hybrid DFT (HSE06) run on Co3Li4Nb2O16Ti3 (space group Cm) finished: computed band gap = 2.8 eV
hybrid DFT (HSE06) run on barium cadmium aluminum oxide BaCdAl4O8 (space group Imm2) finished: computed band gap = 5.1 eV
r2SCAN+rVV10 run on Mg2NiZn3 (space group R-3m) finished: computed band gap = 0.0 eV
hybrid DFT (HSE06) run on Sr2O(CN2) (space group R-3m) finished: computed band gap = 4.9 eV
DD-r2SCANH with spin-orbit coupling run on orthorhombic trizirconium tetranitride finished: computed band gap = 2.0 eV; vs expt.: band gap 1.8 eV (optical absorption)
hybrid DFT (HSE06) run on Y7Al24NbO48 (space group P1) finished: computed band gap = 2.8 eV
G0W0 with spin-orbit coupling run on Ge2Se6Si (space group C2/c) finished: computed band gap = 2.4 eV
r2SCAN+U run on strontium tin vanadium oxide Sr16SnV7O32 (space group P-1) finished: computed band gap = 1.0 eV
DFT (r2SCAN) run on Ca-Ir-Ga compound Ca2Ir2Ga (space group Immm) finished: computed band gap = 0.0 eV
hybrid DFT (HSE06) run on Ga15Sn8TaO32 (space group P1) finished: computed band gap = 1.8 eV
DFT (r2SCAN) run on lanthanum titanium tin oxide La24Ti11SnO60 (space group Pm) finished: computed band gap = 3.9 eV
hybrid DFT (HSE06) run on thallium samarium tungsten oxide TlSmW2O8 (space group C2/c) (remark: 4f levels left out) finished: computed band gap = 4.6 eV
GW (G₀W₀@r2SCAN) run on S12A7 (space group I-4), start: r²SCAN finished: computed band gap = 3.6 eV
hybrid DFT (HSE06) run on silver magnesium sulfide Ag6MgS4 (space group P4_2/nmc) finished: computed band gap = 1.4 eV
hybrid DFT (HSE06) run on B3LaMgO7 (space group Cmme) finished: computed band gap = 6.1 eV
hybrid DFT (HSE06) run on O4PrSb (space group P2_1/c) (remark: 4f levels left out) finished: computed band gap = 4.1 eV
hybrid DFT (HSE06) run on Si2Se (space group Cmcm) finished: computed band gap = 0.5 eV
HSEsol run on Br24Cl12Cs12MgPb11 (space group C2/m) finished: computed band gap = 3.8 eV
hybrid DFT (HSE06) run on Li2HfWO6 (space group R3) finished: computed band gap = 4.7 eV
HSE06 with spin-orbit coupling run on Ag2Ga2SeS3 (space group C2) finished: computed band gap = 2.0 eV
hybrid DFT (HSE06) run on ordered Hf0.25Ti0.75N (space group Pm-3m) finished: computed band gap = 0.0 eV
hybrid DFT (HSE06) run on bismuth iridate pyrochlore finished: computed band gap = 0.0 eV; vs expt.: band gap 0 eV (a metal, no gap)
hybrid DFT (HSE06) run on yttrium scandium molybdenum oxide Y7Sc24MoO48 (space group R-3) finished: computed band gap = 3.0 eV
hybrid DFT (HSE06) run on manganese(II) antimonate (space group P321) finished: computed band gap = 2.3 eV; vs expt.: MnSb2O6 (P321): band gap 1.78 eV (nanostructure, photoacoustic spectroscopy)
DFT (r2SCAN) run on Bi2O9Si3 (space group P6_3/m) finished: computed band gap = 4.3 eV
HSE06 with spin-orbit coupling run on thallium gold telluride TlAuTe3 (space group P2_1/m) finished: computed band gap = 0.5 eV
GW (G₀W₀@r2SCAN) run on barium gallium fluoride BaGaF5 (space group P2_12_12_1), start: r²SCAN finished: computed band gap = 10.8 eV
hybrid DFT (HSE06) run on ordered GeTe0.875Se0.125 (space group R3m) finished: computed band gap = 0.6 eV
DD-r2SCANH with spin-orbit coupling run on SrIn2O4 (space group Pnma) finished: computed band gap = 4.5 eV; vs expt.: band gap 3.6 eV (tunnel structure)
hybrid DFT (HSE06) run on Ba2Nb2TeO10 (space group Pbca) finished: computed band gap = 5.0 eV
DFT-PBEsol run on Ti-V compound TiV7 (space group R-3m) finished: computed band gap = 0.0 eV
r2SCAN+rVV10 run on BaTi4O9 (space group Pmmn) finished: computed band gap = 3.2 eV; vs expt.: band gap 3.7 eV